| formula | space group | case | method | remark | result | expt. |
|---|---|---|---|---|---|---|
| Cu2 Nb3 Se6 | Cmc2₁ | - | r2SCAN+rVV10 | - | shear modulus 46 GPa; Young's modulus 116 GPa | - |
| Heusler CeCu₂In | - | compare: mixture | PBEsol | - | volume in PBEsol 18.26 Å³ per atom; formation energy in PBEsol -0.222 eV per atom; largest moment on an atom in PBEsol 0.27 μB | volume = 19.57 Å³/atom (diffraction) |
| Cs2 S3 Si1 | C2/m | Naᵢ | the study of a defect (r2SCAN, against HSE06's band edges, with one trapped carrier's self-interaction removed) | - | defect's formation energy in mid-gap, under the growth that favours it 0.69 eV; interstitial's formation energy in mid-gap, from its element -0.40 eV | - |
| Cr3 O28 P8 W1 Zn4 | P1 | - | r2SCAN+U | the magnetic order is undecided | largest atomic moment 3.11 μB; magnetisation 0.19 T; lead of parallel spins over the best other order -3 meV per magnetic atom | - |
| Lu3 O7 Sb1 | Cmcm | - | HSEsol | - | energy of formation -3.13 eV per atom | - |
| Re1 Si1 Ti1 | P6̄2m | (101̄0) surface plane | r2SCAN | - | surface energy 3.06 J/m² | - |
| Al1 Cd1 Sb1 Se1 | R3m | - | r2SCANh | - | energy of formation -0.59 eV per atom | - |
| Nb3 S3 Se1 | P6₃/m | - | r2SCAN | - | density 5.24 g/cm³; energy above competing phases 38 meV/atom; cohesive energy 5.58 eV/atom; states at Fermi level 0.44 per eV per atom | - |
| CaCeGe2 | Cmcm | - | r2SCAN+rVV10 | - | elongation of the equilibrium shape 1.35; flatness of the equilibrium shape 1.02; share of the equilibrium shape on its main form of face 37 %; mean surface energy of the equilibrium shape 0.992 J/m²; formation energy of a 5 nm particle -0.602 eV per atom; sphericity of the equilibrium shape 0.93 | - |
| Al2 Ca3 P4 | C2/c | - | derived from a search for surface states (r2SCAN) | - | share of the crystal's semilocal gap that the face keeps 100 % | - |
| Al1 Cu1 Se1 Te1 | I2₁2₁2₁ | - | DD-r2SCANH with spin-orbit coupling | - | computed band gap 1.86 eV | - |
| Ir1 Mn3 Sc2 | C2/m | - | r2SCAN | - | density 7.60 g/cm³; energy above competing phases -21 meV/atom; cohesive energy 4.61 eV/atom; states at Fermi level 0.73 per eV per atom | - |
| Ba2 F5 | Ibam | (110) surface plane | r2SCAN+rVV10 | - | work function 6.49 eV | - |
| Ni1 Sc1 Sn1 | P6̄2m | - | r2SCAN | - | shear modulus 64 GPa; Young's modulus 162 GPa | - |
| Ge1 Mn3 Ti2 | R3̄m | - | r2SCAN | - | density 6.47 g/cm³; energy above competing phases 79 meV/atom; cohesive energy 4.09 eV/atom; states at Fermi level 0.63 per eV per atom | - |
| bismuth oxyselenide | I4/mmm | - | HSE06 | - | computed least direct gap 2.19 eV; computed band gap with spin-orbit coupling 0.86 eV | - |